DFT results

DD-r²SCANH with spin-orbit coupling predicts that Rb5Li6B11O22 in C2 (structure relaxed at the r²SCAN level) has a calculated min. direct gap of 8.75 eV.
PBEsol gives PbFCl-type strontium chlorofluoride a bulk elastic modulus of 54 GPa. Measurements on it find a bulk modulus of 53.7 GPa.
r2SCAN gives pyrite iron(II) disulfide a vL of 8.31 km s⁻¹, a transverse sound velocity of 5.35 km s⁻¹ and a θ_Debye of 738 K. In experiments on it, the longitudinal speed of sound is 7910 m/s (pyrite), the transverse speed of sound is 5.45 km/s (pyrite) and the Debye temperature is 630 K (calorimetric, Debye fit near T/theta = 0.3).
r2SCAN gives MgNi3C in Pm-3m a volume per atom of 10.8 Å3/atom.